DFT results

Task: estimate the r2SCAN result for Sr2ScPO6 (space group I4/mmm) (on the lattice of Sr2ScSbO6).
Answer: mean nearest-neighbour (NN) spacing 2.049 Å and mean distance between the phosphorus site and the 6 closest atoms 1.801 Å

Q: What does rVV10 give for Sc2SiGeSe6 (space group R3, #146) (-3% biaxial strain parallel to (0001))?
A: The minimum optical phonon frequency ω_min at the Γ point (imaginary modes negative) is 78.63 cm^-1.

Task: estimate the HSE06 result for TiTaMo2 (space group Pmmm, #47).
Answer: bulk modulus 216 GPa

Q: What does N12 give for Pt3Se2 (space group R32, #155)?
A: The ΔE_f is -0.07 eV/atom.

Q: What does PBEsol give for YSc2S3 (space group P-3m1)?
A: The average volume per atom is 18.1 Å3/atom.

Q: What does PBEsol give for Mg2Zn2STe3 (space group Pmm2, #25)?
A: The average volume per atom is 27.9 Å3/atom.

Task: estimate the SevenNet-l3i5 (machine-learned potential) result for KRb3Cl4F4 (space group Amm2, #38).
Answer: average volume per atom 25.6 Å3/atom

Task: estimate the HSE06 result for Mg4La (space group I4/m, #87).
Answer: near-Fermi-level density of states (DOS, window half-width ≈ 0.2 eV) 0.369 states/eV per atom

Q: What does PBEsol give for ordered Ga0.4Sc0.6N (space group C2/m, #12)?
A: The minimum optical phonon frequency ω_min at the Γ point (imaginary modes negative) is 91.36 cm^-1, the average ε_∞ is 9.783 and the directionally averaged long-wavelength refractive index is 3.128.

Task: estimate the GFN1-xTB (tight binding) result for rock-salt gallium nitride (+2% axial strain along [001] at fixed cross-section).
Answer: E_strain 2.632 meV/atom and axial stress under uniaxial loading (tensile positive) 3.344 GPa

Task: estimate the PET-OMat-S (machine-learned potential) result for TiMoRu3Co3 (space group P4mm).
Answer: minimum optical phonon frequency ω_min at the Γ point (imaginary modes negative) 123.4 cm^-1

Q: What does PBEsol give for K2Mg2Si2O7 (space group P-31m, #162) (under an applied pressure of 4.5 GPa)?
A: The average volume per atom is 10.9 Å3/atom.

Task: estimate the HSE06 result for TlLaSTe (space group R3m).
Answer: calculated minimum direct energy gap 2.840 eV

Task: estimate the HLE17 result for In2Ti2O7 (space group C2/m, #12) (biaxially strained by -3% in the (001) plane, cell otherwise fixed).
Answer: calculated minimum direct energy gap 3.601 eV

Q: What does PBEsol give for InB4NAs4 (space group R3m, #160) (biaxially strained by +2.4% in the (10-10) plane, cell otherwise fixed) (remark: without LO-TO splitting)?
A: The top zone-centre optical mode is 884 cm^-1.

Task: estimate the PET-MAD-S 1.6 (machine-learned potential) result for tungsten dioxide (WO2) (space group Fm-3m, #225) (+1% biaxial strain parallel to (001)).
Answer: average volume per atom 9.8 Å3/atom
In experiments on unstrained WO2 (P21/c), the volume is 11.09 Å³/atom (diffraction).

Task: estimate the r²SCAN+D4 result for Na2TlInF6 (space group R3).
Answer: calculated bandgap 4.45 eV

Task: estimate the PBEsol result for HgGaAlSe4 (space group I-4).
Answer: bulk modulus 36 GPa

Q: What does PET-MAD-S 1.6 (machine-learned potential) give for CsYW2O8 (space group P-3m1, #164)?
A: The shear modulus (VRH average) is 14.11 GPa, the Young's modulus (Voigt–Reuss–Hill average) is 35.85 GPa, the C11 is 61.36 GPa, the C12 is 30.47 GPa, the C13 is 13.15 GPa and the C33 is 26.75 GPa.

Q: What does r2SCAN give for InAlSb2 (space group P-4m2) (+0.8% biaxial strain in the (001) plane)?
A: The E_strain is 0.936 meV/atom and the mean in-plane stress σ_∥ (positive = tensile) is 0.580 GPa.

Task: estimate the LDA result for NdHI2 (space group P6_3/mmc, #194).
Answer: largest local magnetic moment (spin contribution) 3.107 Bohr magnetons

Task: estimate the r²SCAN+D3(BJ) result for Mg2Al2Te4Se (space group P-3m1, #164).
Answer: minimum optical phonon frequency ω_min at the Γ point (imaginary modes negative) 28.61 cm^-1

Q: What does HSE06 give for CaLiZrIn (space group F-43m, #216) (remark: without LO-TO splitting)?
A: The top zone-centre optical mode is 303 cm^-1.

Q: What does HSEsol give for SmIr2Si2 (space group I4/mmm)?
A: The calculated bandgap is 0.00 eV.